Computed values

ReRu in P3m1, +3% biaxial strain in the (0001) plane
functional: GGA-PBEsol
volume: 15 Å³/atom

Bi1 S3 Sb1 in R3m
functional: PBE+D3(BJ)
volume: 25 Å³/atom

zinc-blende AlP in F-43m
functional: r²SCAN
volume: 20 Å³/atom

ordered Mg0.25Zn0.75O in P3m1
functional: rigid-ion Morse (force field)
volume: 12 Å³/atom

iridium boride Ir2B3 in C2/m, -0.75% [001] uniaxial strain
functional: PET-OMAD-S (machine-learned potential)
volume: 10 Å³/atom

24R-carborundum in R3m
functional: PET-MAD-S 1.6 (machine-learned potential)
volume: 10 Å³/atom
measured: volume 10.37 Å³/atom (24-layer polytype, diffraction)

calcium vanadium iron oxide CaVFeO4 in Pnma
functional: PBE+U
volume: 11 Å³/atom

cobalt monosilicide in P6_3/mmc, NiAs-type starting geometry
functional: r²SCAN
volume: 12 Å³/atom

dibismuth tritelluride in R-3m
functional: r2SCAN+D4
volume: 35 Å³/atom
measured: volume 33.87 Å³/atom (diffraction)

ZrO2 in P42/nmc
functional: PET-OMat-S (machine-learned potential)
volume: 12 Å³/atom
measured: volume 11.13 Å³/atom (diffraction)

TiWRuCu intermetallic in P4mm
functional: r²SCAN
volume: 14 Å³/atom

Co3 Ge2 Pd1 Si2 in Pm
functional: revPBE
volume: 14 Å³/atom